formula & symmetry & system & functional & remark & result & measured \\
\hline
intermetallic CoPt$_{4}$Ni$_{3}$ & I4/mmm & - & PBEsol & - & volume 12.9 Å³ per atom & - \\
intermetallic Ru$_{2}$FeAl & Fm$\bar{3}$m & spins tetrahedral & r2SCAN & doubtful & energy relative to the FM-initialized state 103.4 meV per Fe atom & - \\
ordered SnSi$_{2.5}$Ge$_{0.5}$C$_{3}$ & R3m & at 5 GPa & PBEsol & - & volume 12.7 Å³ per atom & - \\
sodium nickel sulfide Na$_{2}$NiS$_{2}$ & Ibam & - & rMS-RPBEl & not the ground state; doubtful: it includes the strain energy of another functional's geometry & formation energy per atom -0.68 eV/atom & - \\
strontium scandium oxide Sr$_{2}$Sc$_{2}$O$_{5}$ & P4/mmm & -3% uniaxial strain along [100] & LDA & - & calculated energy gap 2.04 eV & - \\
In$_{2}$BP$_{2}$As & Cm & - & HSE06 & - & calculated energy gap 0.72 eV & - \\
Ti2Pd3Au4 & C2/m & - & PET-MAD-S 1.6 (machine-learned potential) & - & incompressibility 150 GPa & - \\
ScGeIO$_{6}$ & P312 & - & PBEsol & doubtful: the cell's symmetry or starting geometry may have kept it from a lower structure & extinction coefficient k at 193 nm 1.067; optical absorption threshold at 10 per micron 1.800 eV & - \\
strontium tantalum oxide Sr$_{3}$Ta$_{2}$O$_{8}$ & R$\bar{3}$m & -1% uniaxial strain along [1-100] & HSE06@PBE & doubtful: the cells may differ in a second way, such as a distortion that only some of them made, so their differences needn't come from the stated change & calculated energy gap 5.72 eV & - \\
Ti$_{2}$Nb$_{4}$Mo$_{8}$AlAg & C2/m & - & vdW-DF & - & calculated energy gap 0.00 eV & - \\
magnesium tin oxide MgSn$_{3}$O$_{4}$ & P4mm & - & MACE-MPA-0+D3(BJ) (machine-learned potential) & doubtful: the cell is unstable against strain in DFT & elastic tensor component C$_{44}$ 7.90 GPa; Poisson's ratio (Hill) 0.332 & - \\
GeH$_{3}$BCl$_{5}$PSn & P2$_{1}$/m & at 1 GPa & DD-RSH-CAM & - & calculated minimum direct band gap 4.615 eV & - \\
AgTi7 & Fm-3m & - & MACE-MPA-0 (machine-learned potential) & - & incompressibility 116 GPa & - \\
indium gallium aluminum nitride InGa$_{4}$AlN$_{6}$ & Pmm2 & - & HSEsol & - & calculated minimum direct band gap 2.517 eV; 50th-percentile optical transition energy 8.684 eV & - \\
copper molybdate & C2/c & - & r2SCAN+rVV10 & - & volume 11.6 Å³ per atom & CuMoO4 (P-1): volume 11.13 Å³/atom (diffraction) \\
ordered Ta$_{1.5}$Nb$_{0.5}$O$_{5}$ & Cm & - & GW (G0W0@PBEsol) & - & calculated energy gap 3.22 eV & - \\
CuAu-ordered In$_{0.5}$Ga$_{0.5}$P & P$\bar{4}$m2 & -2.4% biaxial strain in the (001) plane & PBE0@PBE & - & calculated energy gap 2.54 eV & unstrained In0.5Ga0.5P (alloy, F-43m): band gap 1.85 eV (direct) \\
Sn$_{2}$ZnS$_{2}$Se & Cmc2$_{1}$ & - & PBEsol & - & directional harmonic mean hole mass ⟨1/m$_{h}$*⟩⁻¹ 0.604 m0 & - \\
magnesium chromium tantalum nitride Mg$_{2}$CrTaN$_{4}$ & P2/m & - & revM11 & - & net magnetic moment μ 0.00 μB per atom & - \\
ordered Ga$_{0.2}$In$_{0.6}$Al$_{0.2}$N & Imm2 & - & mTASK & - & calculated minimum direct band gap 1.116 eV & - \\
nickel pyrovanadate & C2/c & - & HSE12s & not the ground state & maximum spin magnetic moment on a single atom 1.772 Bohr magnetons & - \\
C$_{2}$P$_{2}$O$_{6}$S$_{2}$ & C2/c & at 6 GPa & HISS+SOC & - & calculated minimum direct band gap 3.206 eV; directional harmonic mean hole mass ⟨1/m$_{h}$*⟩⁻¹ 1.007 m0 & - \\
strontium aluminum phosphide SrAl$_{2}$P$_{2}$ & P6$_{3}$/mmc & - & PBEsol+D3(BJ) & - & formation energy per atom -0.73 eV/atom & - \\
intermetallic BaLiBi & P6$_{3}$/mmc & +5.4% shear strain between [0001] and [1-100] & LDA & - & calculated energy gap 0.48 eV & - \\
Fe3CoPd2Ni6 & P4mm & +1.5% biaxial strain in the (110) plane & r2SCAN & - & out-of-plane strain normal to (110) -0.931 % & - \\
orthorhombic tin selenide & Pnma & +1.5% uniaxial strain along [001], other dimensions held & rev-vdW-DF2 & - & electron band mass 0.18 m0 & - \\
vanadium silicide V$_{5}$Si & Cmmm & - & PBEsol & - & volume 12.8 Å³ per atom & - \\
C$_{10}$H$_{8}$Br$_{2}$Cl$_{2}$N$_{2}$Pt & P$\bar{1}$ & at 4 GPa & optB88-vdW & - & volume 11.0 Å³ per atom & C10H8Br2Cl2N2Pt (P-1) at ambient pressure: volume 13.07 Å³/atom (150 K, diffraction) \\
intermetallic YCu & Cmcm & - & HSE06 & - & S-wave velocity of the polycrystalline material 1.963 km s⁻¹; Debye characteristic temperature from elastic data 234.2 K & YCu (Pnma): Debye temperature 260 K (calorimetric, calorimetry 2-80 K) \\
intermetallic Cu$_{2}$In$_{3}$Sn & Cmmm & - & PET-OMAD-S (machine-learned potential) & - & volume 20.6 Å³ per atom & - \\
LuAgSSe & C2/m & - & r2SCAN & - & electron band mass 0.23 m0 & - \\
intermetallic V$_{2}$Pd$_{3}$Pt$_{3}$ & Fmmm & - & PBEsol & - & isotropic aggregate V$_{P}$ 5.172 km s⁻¹; S-wave velocity of the polycrystalline material 2.748 km s⁻¹; Debye characteristic temperature from elastic data 376.7 K & - \\